First-principles data

formula & symmetry & case & method & remark & result & experiment \\
\hline
Ag$_{4}$S$_{3}$O$_{3}$ & P1 & +2% (100) biaxial strain & HSE06 & - & calculated E$_{g}$ (direct) 0.868 eV & - \\
ordered In$_{0.5}$Al$_{0.5}$P$_{0.5}$As$_{0.5}$ & P$\bar{4}$m2 & - & M06-SX & - & calculated E$_{g}$ (direct) 1.882 eV & - \\
NaLi$_{2}$AgI$_{4}$ & I$\bar{4}$2m & -4.5% [110] uniaxial strain, lateral dimensions fixed & TPSSh & - & calculated E$_{g}$ (direct) 4.089 eV & - \\
SiP & P$\bar{3}$m1 & - & LDA & doubtful: the gap is so narrow that the bands may be crossed or inverted & calculated E$_{g}$ (direct) 1.760 eV & SiP (Cmc21): band gap 1.71 eV \\
Mg2Cd3S5 & R3m & +0.75% biaxial strain in the (0001) plane & MN15 & - & calculated E$_{g}$ (direct) 4.012 eV & - \\
BaTeF$_{6}$ & C2/m & - & HSE06 & doubtful & calculated E$_{g}$ (direct) 5.655 eV; hole eff. mass (directional harmonic avg.) 1.030 m_e; G$_{VRH}$ 13.41 GPa; Young's modulus E in the Hill approximation 36.12 GPa; VRH Poisson's ratio 0.346; longitudinal sound speed in the polycrystalline material 4.302 km/s & - \\
delafossite AgAlO2 & R-3m & - & r2SCAN+D4 & - & calculated E$_{g}$ (direct) 3.377 eV & - \\
dehydroxylated pyrophyllite (Al$_{2}$Si$_{4}$O$_{11}$) & - & - & vdW-DF-C09 & - & calculated E$_{g}$ (direct) 4.432 eV & - \\